Simulation summary

Zr3TiRh4(110) slab (P4/mmm), 11.0 Å film | r2SCAN+SOC | electron work function: 4.0 eV
Co5Ni2(001) slab (C2/m), 10.8 Å film | AM05 | magnetization M: 1.4 μB per atom
NiAs-type vanadium(II) sulfide | vdW-DF2 | atomic volume: 15 Å^3/atom [lab value: volume = 14.21 Å³/atom (diffraction)]
PtPdSn4 (P4/mmm), Ag_Pt, 1 in 4 | HSE | substitution energy E_sub: 2.0 eV
IrPdSi2(010) slab (P2_1/m), 5.3 Å film | mBEEF | electron work function: 5.0 eV
Sr14CaMg (P4/mmm), neutral Sr vacancy (site 4 of 5), 32-atom cell, from the pure elements | HSE (remark: doubtful: it includes the strain energy of another functional's geometry) | energy of formation: 1.1 eV
RuO2 (P42/mnm), Ge substituting for Ru, 1 in 8 | HSE | DOS near E_F (about ±0.4 eV): 0.201 states/eV per atom
InCrO2(11-20) slab (R-3m), 6.0 Å film | DFT-LDA (remark: doubtful: it includes the strain energy of another functional's geometry) | surface energy: 1.6 J m-2
Mg2CdS2Se(010) slab (Cmc2_1), 7.1 Å film | r²SCAN | ionisation energy: 6.5 eV
Zr5RhZn4 (P4/mmm) | r²SCAN | enthalpy of formation: -0.4 eV per atom
Cs2TlCl5(100) slab (I4mm), 15.4 Å film | HSE | surface energy: 0.1 J m-2
Sr2SnO2S2(010) slab (C2/m), 7.6 Å film | r²SCAN | surface energy: 0.8 J m-2